Compound, Symmetry, System, Theory, Theoretical band gap [eV], observed
La3CoAl3Si2, P-62m, "(10-10) surface, 12.2 Å film", DFT (LDA), 0.00, -
Rb2MoWBr12, R-3m, -, HSEsol, 0.57, -
MgBePbGeP4, I-4, -, M05, 2.00, -
CuBiO3, -, "(100) film, about 10 Å thick (on the ordered crystal's own axes)", HSE12, 0.00, -
LaNiCu2 (001), P-1, 12.0 Å thick film, hybrid DFT (HSE06), 0.00, -
ScZr4In5, P4/mmm, -, hybrid DFT (HSE06), 0.00, -
ZrNiSi, I4/mmm, -, hybrid DFT (HSE06), 0.00, -
YScTi2V2Ir4, C222, -, DFT (LDA), 0.00, -
Ti2ZnAl (110), P4/mmm, 7.9 Å thick film, DFT (LDA), 0.00, -
CdHg2S3, I-4m2, "(100) surface, 4.1 Å film", hybrid DFT (HSE06), 2.28, -
Hf2ZrS3Se3, R3, -, HSE06+D3, 1.37, -
Ba2Sr7 (10-10), P-3m1, 11.6 Å thick film, HISS, 0.00, -
Zr3S, I-4, "(110) surface, 15.2 Å film", hybrid DFT (HSE06), 0.00, -
InCuGa2O4, P-6m2, "(11-20) surface, 7.5 Å film", DFT-PBEsol, 0.00, -
MgZr2N3, Pnma, "(001) surface, 4.8 Å film", HSEsol, 0.00, -
Ga5P2As3, Imm2, -, r2SCAN0, 2.71, "GaAs0.6P0.4 (alloy, F-43m): band gap 1.91 eV (300 K)"
HfS (110), I41md, 3.6 Å thick film, hybrid DFT (HSE06), 0.00, -
FePt2Ga (100), I4/mmm, 3.9 Å thick film, SCAN+rVV10, 0.00, -
CoPt3, -, "thin (111)-oriented layer, ca. 11 Å thick", DFT (r2SCAN), 0.00, -
Mg2Zn3S4Se (100), I-4m2, 3.9 Å thick film, HSE12, 4.19, -
Fe9Al2Ga, Immm, -, PBEsol+DMFT, 0.00, -
Ti4MoIr5, P4/mmm, -, HISS, 0.00, -
SrCa5Mg4 (110), P4/mmm, 5.6 Å thick film, hybrid DFT (HSE06), 0.00, -
LaRuSbO6, P312, -, hybrid DFT (HSE06), 1.64, -
La2PdGa10, -, "thin (101)-oriented layer, roughly 13 angstroms thick, using the ordered phase's crystallographic axes, outermost gallium atoms replaced by indium", HSE12s, 0.00, -
NiAgCu4 (10-10), P-3m1, 6.7 Å thick film, DFT-PBEsol, 0.00, -
Ca4Bi4O8IBr2Cl, P1, -, hybrid DFT (HSE06), 4.26, -
Pb2CdSeTe2 (010), Imm2, 6.2 Å thick film, MS-PBEl, 0.75, -
Ca2Ni, Pnma, -, HSE12s, 0.00, -
Pd6CuZn2 (100), Fmmm, 4.0 Å thick film, hybrid DFT (HSE06), 0.00, -
alpha-Na2UO4 (100), -, 8.5 Å thick film, HISS+SOC, 4.14, -
InGa4Sb5, I-4, -, DFT (r2SCAN), 0.31, -